Cs₂HfF₆ (P3̄m1) / r²SCAN+rVV10, corrected for spin-orbit coupling / calculated least direct gap 8.16 eV
chalcopyrite CdGeP2 (I-42d), on the r2SCAN structure / mBJ / calculated least direct gap 1.74 eV [experimental value: band gap = 1.8 eV]
CaFeSi₂O₆ hedenbergite / HSE / calculated least direct gap 3.70 eV
CeWO4Cl (Pc), on the r2SCAN+U structure / r²SCAN0 / calculated least direct gap 4.08 eV
hexagonal CrSi₂ / GGA-PBEsol / calculated least direct gap 0.53 eV [experimental value: smallest direct gap = 0.67 eV (optical absorption)]
Ba3Ho2P4S16 (Pbcn), on the r2SCAN structure / CAM-B3LYP (remark: 4f levels left out) / calculated least direct gap 6.35 eV
KSbSe2 (P-1) / BEEF-vdW / calculated least direct gap 1.33 eV
monoclinic ZrO₂ / HSEsol / calculated least direct gap 5.28 eV [experimental value: smallest direct gap = 5.3 eV (monoclinic, electron energy loss spectroscopy)]
RbCuZrSe₃ (Cmcm) / vdW-DF-cx / calculated least direct gap 0.21 eV [experimental value: band gap = 0.95 eV (diffuse reflectance)]
NaOsO₃ (Pnma) / HSEsol / calculated least direct gap 1.69 eV [experimental value: band gap = 0.1 eV (extrapolated to 0 K, by optical conductivity)]
rock-salt KBr, geometry: r2SCAN-rVV10 / LC-ωPBE / calculated least direct gap 10.81 eV [experimental value: band gap = 7.5 eV (NaCl structure, approximate value)]
malayaite (CaSnSiO₅) / vdW-DF-cx / calculated least direct gap 3.53 eV
rock-salt CsH (Fm3̄m) / HSE06+D3 / calculated least direct gap 3.17 eV [experimental value: band gap = 4.4 eV (at zero pressure)]
yellow-phase CsSnI3 (Pnma) / HSE / calculated least direct gap 2.82 eV
tetragonal PbTiO3 (P4mm) / GGA-PBEsol / calculated least direct gap 2.38 eV
Cs₂MgSn₃Se₈ (P2₁2₁2₁) / B3LYP (remark: it relaxed far from the starting structure) / calculated least direct gap 2.73 eV [experimental value: band gap = 1.92 eV (orthorhombic)]